Simulation summary

## Sc$_5$In$_2$GaN$_8$ [No. 8], P$_{N}$ (site 7 of 8), 1/32 substitution
r2SCAN results
theoretical widest DOS gap near the Fermi level E$_F$: 1.442 eV
theoretical HOMO-LUMO energy gap ΔE$_{HL}$: 1.442 eV

## Rb$_2$TaSCl$_5$ [No. 107], neutral V$_{Cl}$ (5-fold site), cell size N$_{atoms}$ = 36
HSE06 results
theoretical widest DOS gap near the Fermi level E$_F$: 2.917 eV
theoretical HOMO-LUMO energy gap ΔE$_{HL}$: 0.252 eV
maximum spin magnetic moment on a single atom: 0.539 Bohr magnetons

## Ti3Pt3Ge2Si [Imm2], neutral Pt-on-Ge antisite, 36-atom cell
r2SCAN results
remark: doubtful: the moment doesn't fit the electron count, so bands are partly filled on this k-mesh
theoretical widest DOS gap near the Fermi level E$_F$: 0.527 eV
theoretical HOMO-LUMO energy gap ΔE$_{HL}$: 0.000 eV

## Hf$_3$Ti$_2$S$_{10}$, Se$_{S}$ (site 3 of 5) in a sheet, 1/20 substitution
vdW-DF results
theoretical widest DOS gap near the Fermi level E$_F$: 0.658 eV
theoretical HOMO-LUMO energy gap ΔE$_{HL}$: 0.658 eV

## beta-iron disilicide, Pb$_{Si}$ (site 1 of 2), 1/16 substitution
BEEF-vdW results
theoretical widest DOS gap near the Fermi level E$_F$: 0.395 eV
theoretical HOMO-LUMO energy gap ΔE$_{HL}$: 0.395 eV
lab value: undoped FeSi2 (Cmce): band gap 0.88 eV (thermal gap extrapolated to 0 K, intrinsic resistivity)

## K$_4$AuCuAs$_2$ [No. 12], Mg$_{Au}$, 1/4 substitution
r2SCAN+D3(BJ) results
theoretical widest DOS gap near the Fermi level E$_F$: 1.052 eV
theoretical HOMO-LUMO energy gap ΔE$_{HL}$: 0.000 eV

## Sr$_2$CoZnO$_2$Se$_2$ [No. 8], S$_{O}$ (next to 1 Zn), 1/8 substitution
HSE06 results
theoretical widest DOS gap near the Fermi level E$_F$: 2.934 eV
theoretical HOMO-LUMO energy gap ΔE$_{HL}$: 2.934 eV
total magnetic moment per cell: 0.000 Bohr magnetons
maximum spin magnetic moment on a single atom: 2.429 Bohr magnetons

## La$_2$PoH$_4$ [No. 166], neutral V$_{Po}$, cell size N$_{atoms}$ = 49
HSEsol results
theoretical widest DOS gap near the Fermi level E$_F$: 1.450 eV
theoretical HOMO-LUMO energy gap ΔE$_{HL}$: 0.637 eV

## stannite copper cadmium tin selenide, W$_{Sn}$, 1/4 substitution
HSE06 results
theoretical widest DOS gap near the Fermi level E$_F$: 0.493 eV
theoretical HOMO-LUMO energy gap ΔE$_{HL}$: 0.493 eV
total magnetic moment per cell: 2 Bohr magnetons
maximum spin magnetic moment on a single atom: 1.310 Bohr magnetons
lab value: undoped Cu2CdSnSe4 (I-42m): band gap 0.89 eV

## Mg2Pb5S5Se2 [Cm], P substituting for S (site 5 of 5), 1 in 15
HSE06 results
theoretical widest DOS gap near the Fermi level E$_F$: 0.395 eV
theoretical HOMO-LUMO energy gap ΔE$_{HL}$: 0.000 eV

## IGZO (InGaZnO$_4$) [No. 160], Ta$_{Ga}$, 1/4 substitution
HSE06 results
theoretical widest DOS gap near the Fermi level E$_F$: 2.608 eV
theoretical HOMO-LUMO energy gap ΔE$_{HL}$: 0.000 eV
lab value: undoped InGaZnO4 (phase not stated): band gap 3.4 eV

## Mg$_3$Pb$_5$S$_8$ [No. 38], Be$_{Mg}$ (site 1 of 2), 1/6 substitution
DSH results
theoretical widest DOS gap near the Fermi level E$_F$: 2.081 eV
theoretical HOMO-LUMO energy gap ΔE$_{HL}$: 2.081 eV